Computed values

crystal & space group & case & method & remark & result & expt. \\
\hline
Au6Cu5 & Immm & - & MACE-MPA-0 (machine-learned potential) & - & formation energy -0.01 eV/atom & - \\
Ir2CoNiAl4 & P4mm & - & r2SCAN meta-GGA & - & transverse speed of sound in a polycrystal 3.479 km/s; elastic Debye temperature 494.9 K & - \\
triclinic C28H14I2N4 & P-1 & - & HSE06+D3(BJ) & - & theoretical band gap 0.25 eV & - \\
rhombohedral Cu6Ga & R-3m & - & HSE06 hybrid DFT & - & theoretical band gap 0.00 eV & - \\
CaCuO2 & Cmmm & at 8 GPa & vdW-DF2 & - & density of states within about 0.2 eV of the Fermi level 0.270 states/eV per atom & - \\
L10 PtFe & P4/mmm & - & DFT-LDA & not the ground state & volume 12.9 Å³/atom & volume = 13.70 Å³/atom (diffraction) \\
orthorhombic NbPdSi & Pnma & -1% uniaxial strain parallel to [100] & r2SCAN meta-GGA & - & density of states within about 0.4 eV of the Fermi level 0.534 states/eV per atom; energy relative to the unstrained cell 0.917 meV/atom; uniaxial stress, positive in tension -1.972 GPa & - \\
monoclinic TiMnTe4 & C2/m & biaxial ε∥ = +1.6%, (100) plane & MS0 & - & net magnetic moment 0.55 μB/atom & - \\
orthorhombic RuNiCu & Imm2 & pressurized to 5 GPa & SCAN & - & density of states within about 0.2 eV of the Fermi level 1.308 states/eV per atom; mean Fermi velocity 2.254 10⁵ m/s & - \\
GeBi2Se2Te2 & R-3m & at 2 GPa & r2SCAN meta-GGA & - & lattice constant a 4.107 Å; lattice constant c 39.53 Å; density 7.798 g/cm³; mean distance to the nearest neighbour 2.886 Å; shortest distance from Bi to its first shell of neighbours 2.899 Å; longest distance from Bi to its first shell of neighbours 2.899 Å & - \\
hexagonal LaYNi4Ga2 & P-6m2 & +3.6% biaxial strain in (0001), no Poisson relaxation & DFT-LDA & - & density of states within about 0.2 eV of the Fermi level 0.632 states/eV per atom; energy relative to the unstrained cell 35.36 meV/atom; mean in-plane stress, positive in tension 9.090 GPa & - \\
hexagonal InAl11O17 & P63/mmc & biaxial ε∥ = +1%, (10-10) plane & r2SCAN+rVV10 & - & theoretical smallest direct gap 4.008 eV & - \\